{"formula": "TlAgBeF₄", "sg": "P2₁/m, No. 11", "xc": "DFT (r2SCAN)", "calculated min. direct gap [eV]": 3.37, "calculated E_g^SOC [eV]": 3.12}
{"formula": "LiGd(CN₂)₂", "sg": "P2₁/m, No. 11", "xc": "DFT (r2SCAN)", "NN C–N separation [angstrom]": 1.21, "NN Li–N separation [angstrom]": 2.03, "NN Gd–N separation [angstrom]": 2.47}
{"formula": "SrNb₂F₁₁", "sg": "Ibam, No. 72", "xc": "hybrid DFT (HSE06)", "calculated bandgap E_g for a single spin orientation [eV]": 7.11}
{"formula": "CaBi₂B₄O₁₀", "sg": "P1̄, No. 2", "xc": "DFT (r2SCAN)", "bulk modulus K [GPa]": 65}
{"formula": "CaScAgAu", "sg": "P4mm", "xc": "DFT (r2SCAN)", "absolute value of the nuclear quadrupole coupling constant of scandium [MHz]": 5.53, "highest zero-field quadrupole resonance frequency of the Sc nuclei [MHz]": 1.18, "V_zz at the Ag nucleus [×10²¹ V/m²]": -1.25, "EFG asymmetry (Ag)": 0.00}
{"formula": "Sr₂CaIn₂Sb₄", "sg": "C2/m, No. 12", "xc": "r2SCAN+rVV10", "NN In–Sb separation [angstrom]": 2.80, "NN Ca–Sb separation [angstrom]": 3.22, "NN Sr–Sb separation [angstrom]": 3.40}
{"formula": "La₂RuIrIn₄", "sg": "Amm2, No. 38", "xc": "DFT (r2SCAN)", "V_zz at the Ru nucleus [×10²¹ V/m²]": 17.0, "EFG asymmetry (Ru)": 0.23, "absolute value of the nuclear quadrupole coupling constant of ruthenium [MHz]": 189, "highest zero-field quadrupole resonance frequency of the Ru nuclei [MHz]": 56.1}
{"formula": "CrTiMoO₆", "sg": "P4₂nm, No. 102", "xc": "r2SCAN+U", "n-type DOS effective mass [mₑ]": 2.0, "effective density of states at the conduction band edge at 300 K [per cm³]": 7.1e+19, "energy distance to the next-lowest conduction band with the same spin orientation [eV]": 0.44, "absolute energy difference between the majority- and minority-spin conduction band edges [eV]": 0.73, "m_h* [mₑ]": 2.6, "valence band DOS mass [mₑ]": 4.7}
{"formula": "LaGaO₂S", "sg": "P4mm, No. 99", "xc": "hybrid DFT (HSE06)", "calculated min. direct gap [eV]": 2.54, "calculated E_g^SOC [eV]": 2.48}
{"formula": "Sm₃OsO₇", "sg": "Cmcm, No. 63", "xc": "r2SCAN shifted to the HSE06 gap", "a-axis refractive index at 589 nm": 2.26, "n_b(589 nm)": 2.29, "index of refraction along c at a wavelength of 589 nm": 2.48}
{"formula": "RbMnNpS4", "sg": "P21/m", "xc": "r2SCAN+rVV10", "calculated E_g^SOC [eV]": 0.00}
{"formula": "Pb₂CuNpO₆", "sg": "C2/m, No. 12", "xc": "DFT (r2SCAN)", "ΔH_f [eV per atom]": -1.9}
{"formula": "AgReO₄ (silver(I) perrhenate)", "sg": "Pmn2₁, No. 31", "measured": "AgReO4 (I41/a): density 7.05 g/cm³ (298 K), formation enthalpy -736.4 kJ/mol, or -1.272 eV per atom", "xc": "DFT (r2SCAN)", "energy above the hull (EAH) [meV per atom]": 31, "E_coh per atom [eV per atom]": 5.01, "density [g/cc]": 6.34, "DFT+SOC formation energy [eV per atom]": -1.370}
{"formula": "C₂₄H₂₀N₄", "sg": "I4̄2m, No. 121", "xc": "r2SCAN+rVV10", "n-type DOS effective mass [mₑ]": 8.3, "effective density of states at the conduction band edge at 300 K [per cm³]": 6e+20, "energy difference between the first and second conduction bands [eV]": 0.00, "m_h* [mₑ]": 28, "valence band DOS mass [mₑ]": 17, "effective density of states in the valence band at 300 K [per cm³]": 1.7e+21}
{"formula": "Ag₄HfSe₄", "sg": "I4̄2m, No. 121", "xc": "r2SCAN+rVV10", "density [g/cc]": 6.72}
{"formula": "marrite (AgPbAsS₃)", "xc": "DFT (r2SCAN)", "electron band mass [mₑ]": 0.66}
{"formula": "ZnIrTeO6", "sg": "P-31c", "xc": "DFT (r2SCAN)", "in-plane (ab) hole effective mass [mₑ]": 1.9}
{"formula": "Hf₂TiPd₄Sb₄", "sg": "Pm, No. 6", "xc": "DFT (r2SCAN)", "calculated E_g^SOC [eV]": 0.00}
{"formula": "Hf₂PSe₂", "sg": "R3̄m, No. 166", "xc": "r2SCAN+rVV10", "NN Hf–P separation [angstrom]": 2.61, "NN Hf–Se separation [angstrom]": 2.66}
{"formula": "VIr₅Al₄", "sg": "P4/mmm, No. 123", "xc": "DFT (r2SCAN)", "NN Ir–Al separation [angstrom]": 2.56, "NN V–Ir separation [angstrom]": 2.71}
{"formula": "Sc₅ZrPd₆", "sg": "Immm, No. 71", "xc": "DFT (r2SCAN)", "atomic volume [Å^3/atom]": 18}
{"formula": "ScMoFe₄", "sg": "F4̄3m, No. 216", "xc": "DFT (r2SCAN)", "reflectivity (450 nm) [%]": 60, "reflectivity (550 nm) [%]": 59, "reflectivity (633 nm) [%]": 66, "reflectivity (650 nm) [%]": 65}
{"formula": "K₂LiCoH₆", "sg": "P3̄m1, No. 164", "xc": "hybrid DFT (HSE06)", "calculated band gap [eV]": 4.5}
{"formula": "Y₂MgSn₉", "sg": "P4/mmm, No. 123", "xc": "DFT (r2SCAN)", "resistivity–mean free path product along the worst axis [×10⁻¹⁶ Ω m²]": 15.7}